* B1 GaN: vdW-DF2 shear modulus (Hill average) 108.0 GPa, Young's modulus (Hill average) 257.7 GPa, elastic constant C11 215.4 GPa, elastic constant C12 102.1 GPa, elastic constant C44 166.1 GPa, Poisson's ratio (Hill average) 0.193 [measured: GaN (P63mc): Young's modulus 295 GPa (nanoindentation), Poisson's ratio 0.183 (298 K); GaN (hexagonal, P63mc): shear modulus 121 GPa (Voigt average of measured single-crystal stiffnesses)]
* B2NP [P3m1]: WC hole mass (harmonic mean over directions) 0.329 m_e
* CoAg2Cu2 [R3m], +1.5% biaxial strain in the (0001) plane: GGA-PBEsol strain normal to the (0001) plane -1.204 %
* hexagonal C2 Hf1 Si1 [P63mc, no. 186]: DFT-LDA energy of formation -0.01 eV per atom
* In2Te5 [I4/m]: GGA-PBEsol computed band gap 0.73 eV
* rhombohedral As1 Cl1 Mg2 [R3m, no. 160]: HSE06 hybrid DFT computed smallest direct gap 0.680 eV
* orthorhombic Ge5 Si1 [Imm2, no. 44], -2% uniaxial strain along [100]: GW (G0W0 from PBEsol) computed band gap 0.72 eV
* rhombohedral O3 Sn1 Zn1 [R32, no. 155]: PBE+D3(BJ) computed band gap 0.90 eV [measured: O3 Sn1 Zn1 (phase not stated): band gap 3.5 eV (1e+20 carriers per cm³)]
* tetragonal Al2 Ga1 In1 N4 [P-42m, no. 111]: GGA-PBEsol hole mass (harmonic mean over directions) 0.482 m_e
* body-centered cubic Ta: GGA-PBEsol density of states at the Fermi level 1.270 states/eV per atom, mean Fermi velocity 6.330 10⁵ m/s, shear modulus (Hill average) 70.37 GPa, Young's modulus (Hill average) 189.8 GPa, elastic constant C11 291.1 GPa, elastic constant C12 168.5 GPa [measured: shear modulus 66.4 GPa, Young's modulus 186 GPa (bulk), C11 267 GPa (bcc), C12 157 GPa (cubic, single crystal, 298 K, adiabatic)]
* orthorhombic Nb1 S5 Ta1 [Amm2, no. 38], at 6 GPa: PET-OMat-S (machine-learned potential) volume 22.9 Å³ per atom
* YIn5N6 [P-3m1]: DFT-LDA energy of formation -0.55 eV per atom
* trigonal S1 Se1 Zn2 [P3m1, no. 156]: GGA-PBEsol mean electron mass 0.13 electron masses
* tetragonal Hf1 N2 Zr1 [P4/nmm, no. 129], -3.6% biaxial strain in the (110) plane: SCAN density of states within about 0.4 eV of the Fermi level 0.275 states/eV per atom
* trigonal Ge1 Mg4 O8 Si1 [P3m1, no. 156], -0.8% uniaxial strain along [0001]: GLLB-SC computed smallest direct gap 7.339 eV
* orthorhombic Mo1 Ru3 Si3 Zr2 [Amm2, no. 38], -0.75% biaxial strain in the (001) plane: r2SCAN meta-GGA lattice constant a 3.693 Å, lattice constant b 10.90 Å, lattice constant c 6.741 Å, density 8.152 g/cm³, mean distance to the nearest neighbour 2.526 Å, shortest distance from Si to its first shell of neighbours 2.379 Å
* monoclinic I1 S1 Sb1 [P21/m, no. 11], -0.5% uniaxial strain along [100]: PET-MAD-S 1.6+D3(BJ) (machine-learned potential) volume 32.5 Å³ per atom [measured: unstrained I1 S1 Sb1 (Pnma): volume 29.73 Å³/atom (diffraction)]
* ScInGaN3 [Imm2], -2.4% biaxial strain in the (001) plane: GGA-PBEsol lowest optical phonon at the zone centre (negative if imaginary) 105.5 cm⁻¹, mean electronic relative permittivity 6.968, long-wavelength refractive index (mean over directions) 2.640
* tetragonal Ag2 Cu1 Ga1 [P4/mmm, no. 123], at 16 GPa: GGA-PBE density of states within about 0.2 eV of the Fermi level 0.281 states/eV per atom
* rhombohedral Cd1 Pb1 S1 Te1 [R3m, no. 160]: TPSS hole mass (harmonic mean over directions) 0.744 m_e
* hexagonal N2 Ti1 W1 [P-6m2, no. 187]: GGA-PBE volume 10.0 Å³ per atom
* TiSiP2O [Cc]: SevenNet-0 (machine-learned potential) volume 18.6 Å³ per atom
* trigonal Ba1 O6 Sb2 [P-31m, no. 162], +2.4% biaxial strain in the (0001) plane: GGA-PBEsol computed band gap 2.51 eV
* BeF2 [Fm-3m]: GGA-PBE (remark: without LO-TO splitting) top optical phonon 462 cm⁻¹
* monoclinic Cu2 O7 V2 [C2/m, no. 12]: GGA-PBE mean electron mass 1.54 electron masses
* tetragonal As1 La1 O4 [I41/amd, no. 141]: PET-OMat-S+D3(BJ) (machine-learned potential) volume 15.1 Å³ per atom
* Cd4S2SeTe [Pmmm]: GGA-PBE density of states within about 0.2 eV of the Fermi level 0.161 states/eV per atom
* trigonal Mo1 S3 Se1 W1 [P3m1, no. 156], -1.5% biaxial strain in the (0001) plane: PET-OMAD-S+D3(BJ) (machine-learned potential) volume 16.5 Å³ per atom
* Hg2ZnS3 [C2]: PBE+D3(BJ) mean distance from the S site to its first shell of neighbours 2.389 Å
* rhombohedral K1 Nb1 S3 [R3m, no. 160], +0.75% uniaxial strain along [0001]: GGA-PBE lattice constant a 6.911 Å, lattice constant c 8.770 Å, density 3.133 g/cm³, mean distance to the nearest neighbour 2.512 Å, shortest distance from S to its first shell of neighbours 2.276 Å, longest distance from S to its first shell of neighbours 2.276 Å
* Mo1 S3 Se3 W2, 2D sheet, +1.2% uniaxial strain in its plane, at right angles to a shortest lattice vector: PET-MAD-S 1.6 (machine-learned potential) energy relative to the unstrained cell 1.645 meV/atom, uniaxial stress, positive in tension 1.418 N/m
* LuPrSn6 [P4/mmm]: r2SCAN meta-GGA density of states within about 0.2 eV of the Fermi level 0.687 states/eV per atom, spin polarisation near the Fermi level 36.62 %, largest spin moment on one atom 2.183 μB